Calculated properties

HSE predicts that Ta3Zr3Si2Ge (space group No. 189) has a mean atomic volume of 18.0 A^3/atom. MS0 predicts that Sn_Ga (4-fold site) in Ga3AgAu4La2 (space group No. 21) (1 of 9 replaced) has an electronic density of states near the Fermi level (within about 0.4 eV) of 0.529 states/eV per atom. PBEsol+DMFT predicts that Hf4Zr4Mo3WIr4 (space group P-43m) has a largest persistent d-electron local moment in the paramagnet of 0.178 μB, an instantaneous d-shell moment (maximum over sites) of 1.684 μB and a quasi-particle mass in units of the bare band mass of 1.060. r²SCAN predicts that Bi2ScS4Cl (space group No. 12) has a conduction-band effective mass of 0.45 m_e. TPSSh gives H_i[0] in TcCoCl6 (space group No. 162) (24-atom simulation cell) (remark: doubtful) a computed largest energy gap near the Fermi level of 0.741 eV, a computed energy separation between the highest filled and lowest empty states of 0.741 eV and a M_tot per cell of 1 μB. r²SCAN gives the (100) surface of FeCuAl (space group P4/nmm) (5.8 Å film) a work function Φ of 3.85 eV. PBEsol0 gives Co_Se in beta-InSe (space group No. 194) (dopant: Co, 6.25%) (remark: doubtful: the moment doesn't fit the electron count, so bands are partly filled on this k-mesh) a computed largest energy gap near the Fermi level of 0.695 eV, a computed energy separation between the highest filled and lowest empty states of 0.000 eV, a M_tot per cell of 1.498 μB and a largest local spin magnetic moment μ_spin of 1.904 μB. Measurements on InSe (P63/mmc) find a band gap of 1.34 eV (as the energy of the lowest free exciton, at 17 K, by optical absorption, on a single crystal). WC gives a (100) slab of Ag2TeI4 (space group No. 87) (thickness t = 4.0 Å) a work function Φ of 5.54 eV. SCAN gives PtNi3Ta4Si4 (space group No. 215) an electronic density of states near the Fermi level (within about 0.4 eV) of 0.772 states/eV per atom. r²SCAN gives the (110) surface of VWPd4 (space group P4/mmm) (5.8 Å film) an electronic density of states near the Fermi level (within about 0.2 eV) of 0.881 states/eV per atom. PET-OMAD-S (machine-learned potential) gives v_Mo[0] (14-fold site) in Mo3Si4 (space group No. 139) (in the silicon-rich limit, using a cell of 35 atoms) a formation enthalpy of 2.08 eV. DFT-LDA gives Sn_Cu in γ-CuTi (1 of 16 replaced) an electronic density of states near the Fermi level (within about 0.4 eV) of 0.586 states/eV per atom. GGA-PBEsol predicts that the (100) surface of HfCoPt2 (space group I4/mmm) (3.9 Å film) has an electronic density of states near the Fermi level (within about 0.2 eV) of 0.896 states/eV per atom, a spin polarization near the Fermi level of -30.65 % and a largest local spin magnetic moment μ_spin of 1.383 μB. DFT-LDA predicts that Bi substituting for Cu in Cu2SnTe3 (space group Cm) (1 in 10) (remark: doubtful: it includes the strain energy of another functional's geometry) has a substitution energy E_sub of 1.21 eV. r²SCAN predicts that a (001) slab of AlGaIrCa (space group No. 12) (thickness t = 14.2 Å) has an average nearest-neighbor distance of 2.582 angstrom, an extent of the slab's atomic coordinates along the surface normal of 13.33 angstrom and a shortest interatomic distance d_min of 2.445 angstrom. HSE gives Al2Cu2PtCoZr2 (space group No. 115) a computed energy band gap of 0.00 eV. HSE gives v_N[0] (site 2 of 2) in AuZr4N3 (space group No. 194) (48-atom simulation cell) an electronic density of states near the Fermi level (within about 0.4 eV) of 0.351 states/eV per atom. PET-OMat-S (machine-learned potential) gives Ni3FeMn8As4 (space group No. 215) an E_f of -0.05 eV/atom. GGA-PBEsol predicts that Ge_Al (9-fold site) in Al3Pd (space group No. 62) (1 of 24 replaced) has an electronic density of states near the Fermi level (within about 0.4 eV) of 0.271 states/eV per atom. PBEsol+DMFT gives In_Zr in ordered Zr0.75Ti0.25Se2 (space group No. 166) (1 of 6 replaced) a largest persistent d-electron local moment in the paramagnet of 0.035 μB and an instantaneous d-shell moment (maximum over sites) of 1.409 μB. DFT-LDA predicts that the (010) surface of Ga2SSe2 (space group Cm) (11.3 Å film) has an ionization potential of 6.13 eV. r²SCAN+D3(BJ) predicts that MgCu2Zn3O6 (space group P31m) has an E_f of -1.43 eV/atom. DFT-LDA predicts that Pb_Sn (site 2 of 2) in Sn2CuSb3 (space group No. 9) (1 of 12 replaced) has an electronic density of states near the Fermi level (within about 0.4 eV) of 0.181 states/eV per atom. r²SCAN gives AuLaAsH (space group No. 156) a shear modulus (VRH average) of 45.53 GPa, a Young's modulus (Voigt–Reuss–Hill average) of 115.6 GPa, a single-crystal elastic constant C11 of 176.1 GPa, a single-crystal elastic constant C12 of 63.26 GPa, a single-crystal elastic constant C13 of 48.54 GPa and a single-crystal elastic constant C33 of 107.5 GPa. r²SCAN gives Al3NiPtCo (space group No. 123) an electronic density of states near the Fermi level (within about 0.4 eV) of 0.416 states/eV per atom. HSE gives a slab cut parallel to the (100) plane of CdBa2B2O6 (ca. 8 Å thick, outermost barium exchanged for lead) an ionization potential of 6.27 eV. r²SCAN predicts that a (100) slab of GaCoMo (space group No. 107) (thickness t = 11.0 Å) has an electronic density of states near the Fermi level (within about 0.2 eV) of 0.573 states/eV per atom, a spin polarization near the Fermi level of -2.12 % and a largest local spin magnetic moment μ_spin of 1.668 μB. HSE predicts that v_Zn[0] (site 3 of 3) in SnZn4La2Ge3 (space group No. 115) (30-atom cell, chemical potentials of the pure elements) (remark: doubtful: it includes the strain energy of another functional's geometry) has a formation enthalpy of -0.68 eV. MACE-MPA-0 (machine-learned potential) predicts that Y_Mg[0] (next to 10 Mg, 1 Mn and 1 Y) in MnYMg14 (space group No. 187) (32-atom cell, chemical potentials of the pure elements) has a formation enthalpy of -0.02 eV. GGA-PBEsol gives a (010) film of Mn3Fe2Co (about 8 Å thick (on the ordered crystal's own axes), with Ni for the outermost Mn) (remark: doubtful) an electronic density of states near the Fermi level (within about 0.2 eV) of 1.297 states/eV per atom. MACE-MPA-0 (machine-learned potential) predicts that CuScSeS (space group No. 8) has a shear modulus (VRH average) of 32.21 GPa, a Young's modulus (Voigt–Reuss–Hill average) of 84.22 GPa, a maximum phonon frequency at Γ (simulation cell) of 329.2 cm-1, a ScCuSe2–ScCuS2 mixing energy (P3m1 endmembers as reference) of 0.738 meV atom⁻¹, a Hill-averaged Poisson ratio of 0.307 and an isotropic aggregate VP of 5.009 km/s. PET-OMat-S (machine-learned potential) gives the (11-20) surface of Pd2NiGe4 (space group R-3m) (5.8 Å film) a surface energy of 0.80 J m⁻².